How well do first-principles methods describe ReO3-type WO3?

Formation energy
- calculated, TPSS: -2.053 eV/atom
- calculated, LDA: -2.518 eV/atom
- calculated, r2SCAN: -2.268 eV/atom
- calculated, PBE: -2.133 eV/atom
- calculated, r2SCAN+U: -2.162 eV/atom
- calculated, WC: -2.19 eV/atom
- calculated, PBEsol: -2.177 eV/atom
- calculated, LAK: -2.368 eV/atom
- calculated, revPBE: -2.087 eV/atom
- expt.: -843 kJ/mol, or -2.18 eV/atom (formation enthalpy, ReO3 type)

Lattice constant a
- calculated, LDA: 3.791 Å
- calculated, PBE: 3.827 Å
- calculated, PBEsol: 3.808 Å
- calculated, r2SCAN: 3.808 Å
- calculated, HSE06: 3.782 Å
- expt.: 3.772 Å (powder)